Q: What does r2SCAN give for TaVW6 (P4/mmm) (remark: metallic, and in good metals electrons carry most of the heat)?
A: The bulk-to-shear modulus ratio is 2.28, the longitudinal sound velocity vL is 5.12 km/s, the transverse wave speed cT is 2.70 km/s, the average sound velocity is 3.01 km/s, the ΘD is 358 K and the κph,min is 0.93 W m⁻¹ K⁻¹.

Task: estimate the r2SCAN result for Nb3Fe (Pm-3n) (remark: metallic, and in good metals electrons carry most of the heat).
Answer: bulk-to-shear modulus ratio 2.31, longitudinal sound velocity vL 5.70 km/s, transverse wave speed cT 2.99 km/s, average sound velocity 3.34 km/s, ΘD 390 K and κph,min 1.0 W m⁻¹ K⁻¹

Q: What does r2SCAN+rVV10 give for La5As4S (Immm) (remark: metallic, and in good metals electrons carry most of the heat)?
A: The bulk-to-shear modulus ratio is 1.66, the longitudinal sound velocity vL is 4.75 km/s, the transverse wave speed cT is 2.75 km/s, the average sound velocity is 3.05 km/s, the ΘD is 297 K and the κph,min is 0.61 W m⁻¹ K⁻¹.

Task: estimate the r2SCAN+rVV10 result for YbMg2Sb2 (P-3m1).
Answer: bulk-to-shear modulus ratio 1.50, longitudinal sound velocity vL 3.97 km/s, transverse wave speed cT 2.36 km/s, average sound velocity 2.61 km/s, ΘD 257 K and κph,min 0.53 W m⁻¹ K⁻¹
As measured, YbMg2Sb2 (P-3m1) has a mean speed of sound of 2.786 km/s (polycrystal, 95% dense, 295 K, sing-around ultrasonic).